Calculated properties

## Na2Sc3Te6 in C2/m, (001) surface
r2SCAN+rVV10 results
work function Φ: 3.35 eV

## AlFeB(111) surface in Cmcm, slab: large
BEEF-vdW, on RPBE's structures results
remark: relaxed again to a b axis 12% longer than its try's
BEEF-vdW hydrogen adsorption energy E_ads: -0.35 eV
E_ads of CO (BEEF-vdW): -1.55 eV
BEEF-vdW adsorption energy difference E_ads(H) − E_ads(CO): 1.20 eV

## WGe₂ in P6₂22
DFT-r2SCAN results
net spin moment: 0.00 μB/atom

## As₃Se₄(011̄5) surface in R3̄m
r2SCAN+D4 results
remark: perhaps lowered by a distortion
specific surface energy: 0.13 J m-2

## Pd₂As in Cmc2₁
DFT-r2SCAN results
net spin moment: 0.00 μB/atom

## HfIn₂S₃ in P2₁/m
r2SCAN+rVV10 results
E_form: -1.11 eV atom⁻¹

## NiTeO₄ in P2₁/c, neutral oxygen monovacancy, O-rich
DFT-r2SCAN results
defect formation enthalpy ΔHf: 1.80 eV

## Mo₂Ca₃O₇ in Cmc2₁
r2SCAN, with PBEsol+U's ε∞ results
total (electronic + ionic) dielectric constant: 18.6

## Cu₄SrSi₂(001) surface in Cmmm, slab: large
RPBE results
energy of carbon adsorption with the revised Perdew–Burke–Ernzerhof (RPBE) functional: 2.45 eV

## monoclinic Ta₆S(110) surface
DFT-r2SCAN results
specific surface energy: 2.22 J m-2

## GaZn₂CuTe₄ in I4̄
r2SCAN+rVV10 results
net spin moment: 0.00 μB/atom

## AgGaO2 in Pna21
DFT-HSE06 results
calculated direct band gap: 1.93 eV
calculated Eg (with SOC): 1.75 eV
experiment: band gap 2.2 eV (powder), band gap 2.1 eV (β)

## Nb₃Sb₅O₁₅ in Pnc2
DFT-HSE06 results
calculated direct band gap: 2.83 eV

## Sn₂Pd₈As(001) surface in P4/mmm
DFT (LDA) results
specific surface energy: 1.63 J m-2

## SnVO4 in Cmmm
r2SCAN+U+rVV10 results
largest atomic magnetic moment: 0.83 μ_B
μ_0M_s: 0.18 T
ferromagnetic stabilization energy relative to the lowest competing magnetic order: 1 meV per magnetic atom

## Ti₃Si in P6₃/mmc
DFT-r2SCAN results
V/N: 15.4 Å³/atom

## NiMg₆(100) surface in P1̄, NM calculation
DFT-r2SCAN results
specific surface energy: 0.78 J m-2

## Ta₅Ge₃ in I4/mcm
RPBE results
energy of oxygen adsorption with the revised Perdew–Burke–Ernzerhof (RPBE) functional: -2.223 eV

## Y2Ta3Ge4 in P21/c, (100) surface
DFT-r2SCAN results
remark: on (100), next to Ta and Y
r2SCAN dissociative adsorption energy of H₂O (adjacent fragments): -2.60 eV

## NbTiB₃(151) surface in Cmcm
DFT-r2SCAN results
specific surface energy: 3.21 J m-2

## ZnNd₂BaO₅ in I4/mcm
a search for surface states (r2SCAN) results
remark: may differ on a face or cut of like energy; 4f levels left out
calculated surface Eg with a semi-local functional: 3.50 eV

## Al4C2SeS in I-4
DFT-r2SCAN results
m*e along the lightest axis: 0.28 m_e
heaviest principal electron mass: 0.51 m_e
energy separation to the next conduction band at the CBM: 1.81 eV
smallest splitting between the lowest and next conduction bands near the conduction band minimum: 1.75 eV
absolute CBM offset between spin channels: 0.00 eV
minimum eigenvalue of the hole effective-mass tensor: 0.74 m_e

## LuCaNaF₆ in P3
DFT-r2SCAN results
V/N: 11.8 Å³/atom

## Pb2GeO4 in P42/mbc
DFT-HSE06 results
calculated bandgap: 2.85 eV

## SnIn₁₅O₂₄(404̄1) surface in R3̄
DFT-r2SCAN results
work function Φ: 4.67 eV

## Ca2Pt2In in C2/c
r2SCAN+rVV10 results
theoretical density: 8.71 g/cm3
formation energy ΔEcp relative to the most competing phases: -39 meV/atom
atomisation energy per atom: 4.81 eV atom⁻¹
density of states at the Fermi energy: 0.31 per eV per atom

## MgCa₃Te₄ in P4/mmm
a fit to the RPA's screening (on r2SCAN's bands) results
inverse screening length: 1.18 Å⁻¹

## Ga₃Co₂Ti₃(001) surface in P4̄m2, slab: large
RPBE results
energy of carbon adsorption with the revised Perdew–Burke–Ernzerhof (RPBE) functional: 1.08 eV
energy of oxygen adsorption with the revised Perdew–Burke–Ernzerhof (RPBE) functional: -1.53 eV
carbon adsorption energy minus oxygen adsorption energy calculated with the RPBE functional: 2.612 eV

## HgZn3Te4 in P-43m
derived from HSE06, and from the study of doping limits (r2SCAN+rVV10, against HSE06's band edges) results
Fermi energy range ΔEF between the two doping limits: 1.63 eV

## tungstenite (WS₂) in P6₃/mmc
DFT-HSE06 results
calculated bandgap: 1.53 eV
experiment: band gap 1.38 eV

## Sc3Ru3SiP2 in P-62m
DFT-r2SCAN results
theoretical density: 6.47 g/cm3
formation energy ΔEcp relative to the most competing phases: -78 meV/atom
atomisation energy per atom: 5.97 eV atom⁻¹
density of states at the Fermi energy: 0.27 per eV per atom

## TbNaP₂S₆ in P1̄
DFT-r2SCAN results
bulk modulus B0: 29 GPa